First-principles data

[DFT (LDA)] Nb-Ni compound NbNi (space group P21/m, No. 11): calculated band gap Eg = 0.00 eV
[DFT-HSE06] KLaTi2O6 (potassium lanthanum titanium oxide) (space group C2/m, No. 12), uniaxially strained by +2% along [010]: calculated band gap Eg = 5.17 eV
[DFT-r2SCAN] BeZn4S3Te2 (space group R3m, No. 160), ε_biax = -1% in the (10-10) plane: calculated band gap Eg = 0.95 eV
[DFT-HSE06] InAl2N3 (space group P-3m1), +2% uniaxial strain along [1-100]: calculated band gap Eg = 3.69 eV
[DFT-HSE06] Mg3MoP4 (magnesium molybdenum phosphide) (space group Pmn21, No. 31), uniaxially strained by -1% along [100]: calculated band gap Eg = 1.25 eV
[DFT-HSE06] Ta-Ag-Au compound Ta10AgAu (space group C2/m, No. 12): calculated band gap Eg = 0.00 eV
[DFT-HSE06] ZrSiO4 (zirconium silicate) (space group F-43m, No. 216), in the unit cell of TiSiO4: calculated band gap Eg = 6.54 eV; vs measured: unstrained ZrSiO4 (amorphous): band gap = 6.0 eV
[TASK] CsZnBiF6 (cesium zinc bismuth fluoride) (space group P312, No. 149), ε_biax = -1.5% in the (10-10) plane: calculated band gap Eg = 6.41 eV
[DFT-PBEsol] Ba2SbO6 (space group Fm-3m): calculated band gap Eg = 0.00 eV
[PBEsol+DMFT] BaMn2NAs (space group I4mm, No. 107): calculated band gap Eg = 0.00 eV
[mTASK] Mg2CdTe3 (magnesium cadmium telluride) (space group Cmc21, No. 36): calculated band gap Eg = 3.92 eV
[DD-RSH-CAM] Al6P5As (space group C222), at 2 GPa: calculated band gap Eg = 2.20 eV
[PBEsol0] LaAuS2O (space group P21): calculated band gap Eg = 2.81 eV
[HISS+SOC] BiSbOS2 (space group P4/nmm, No. 129), ε_biax = +1.5% in the (001) plane: calculated band gap Eg = 0.59 eV
[HISS+SOC] BaScCuTe3 (barium scandium copper telluride) (space group P21/m, No. 11): calculated band gap Eg = 0.94 eV
[DFT-HSE06] InGa2Al3As4Sb2 (space group Cm), +3% uniaxial strain along [100]: calculated band gap Eg = 0.71 eV
[r²SCAN+D3(BJ)-ATM] MgY2HfO6 (magnesium yttrium hafnium oxide) (space group R-3, No. 148): calculated band gap Eg = 5.11 eV
[DFT-HSE06] AlAgSeS (space group P3m1): calculated band gap Eg = 1.89 eV
[HISS] WTiSiC3 (space group P3m1, No. 156): calculated band gap Eg = 0.00 eV
[DFT-HSE06] K5AuAs2 (potassium gold arsenide) (space group R-3m, No. 166), in the unit cell of K5AuP2: calculated band gap Eg = 1.64 eV
[GW (G0W0 from r²SCAN)] KBiTe2 (potassium bismuth telluride) (space group R3m, No. 160), P = 3 GPa: calculated band gap Eg = 1.79 eV
[DFT-HSE06] Cu4As (copper arsenide) (space group I4/m, No. 87), uniaxially strained by +1.2% along [110]: calculated band gap Eg = 0.00 eV
[DFT-r2SCAN] Pb3SrO4 (lead strontium oxide) (space group Pm-3m, No. 221): calculated band gap Eg = 0.00 eV
[DFT-PBEsol] MgLa2SiO6 (space group I4/m, No. 87), ε_biax = +2.4% in the (001) plane: calculated band gap Eg = 3.67 eV
[DFT-HSE06] ordered YTe0.75Se1.25 (space group Fmm2, No. 42): calculated band gap Eg = 0.00 eV
[HISS] Sr2Mg2Pd2Sn3Ge (space group C2, No. 5): calculated band gap Eg = 0.00 eV
[r²SCANh] Ba2SiO4 (barium orthosilicate) (space group Fddd, No. 70): calculated band gap Eg = 5.45 eV
[rVV10] IrSnSe4 (iridium tin selenide) (space group C2/m, No. 12), ε_biax = +0.8% in the (100) plane: calculated band gap Eg = 0.00 eV
[HISS+SOC] MoSSe (space group Cm, No. 8), ε_biax = +1.5% in the (100) plane: calculated band gap Eg = 1.11 eV; vs measured: MoSSe (P3m1): band gap = 1.96 eV (film, 1 layer, 13 K, scanning tunnelling spectroscopy)
[r²SCAN+SOC] Au-Cu-Zn compound AuCuZn (space group P3m1, No. 156): calculated band gap Eg = 0.00 eV
[HISS+SOC] Cu-Pt-Ga compound Cu3PtGa4 (space group P4/mmm, No. 123), in the unit cell of Ir3PtGa4: calculated band gap Eg = 0.00 eV
[LAK] Ca-Mg-Cd-In compound Ca6MgCd3In2 (space group I4mm, No. 107), in the unit cell of Ca6MgCd3Al2: calculated band gap Eg = 0.00 eV